Q: What does r2SCAN+rVV10 give for As2Se2S (C2/m, #12)?
A: The average volume per atom is 23.7 Å³/atom.

Q: What does r2SCAN give for Zr2GaC (P63/mmc)?
A: The average volume per atom is 17.0 Å³/atom.

Task: estimate the r2SCAN result for BaZrP2 (Pmmn, #59).
Answer: average volume per atom 28.3 Å³/atom

Q: What does r2SCAN give for Ni2Pd6CuAu3Al6 (Cm, #8)?
A: The average volume per atom is 14.2 Å³/atom.

Task: estimate the r2SCAN result for Cu3TiNb3O11 (R-3c, #167).
Answer: average volume per atom 11.4 Å³/atom

Q: What does r2SCAN+D4 give for Al4Sb2Te3 (Imm2, #44)?
A: The average volume per atom is 30.9 Å³/atom.

Q: What does r2SCAN give for Ta48Ge15Se (P1, #1)?
A: The average volume per atom is 17.2 Å³/atom.

Task: estimate the HSE06 result for Zn2PdO3 (P42/mmc).
Answer: average volume per atom 12.1 Å³/atom

Task: estimate the r2SCAN result for ZrSnO3 (P21/c, #14).
Answer: average volume per atom 15.9 Å³/atom

Q: What does r2SCAN give for Sr2WMoO8 (I-4, #82)?
A: The average volume per atom is 14.7 Å³/atom.

Task: estimate the r2SCAN result for SrNbO3 (Cmcm, #63).
Answer: average volume per atom 13.2 Å³/atom
Experimentally, SrNbO3 (Pnma) has a volume of 13.07 Å³/atom (diffraction).

Q: What does HSEsol give for In32Sn8GeS31 (P1, #1)?
A: The average volume per atom is 26.1 Å³/atom.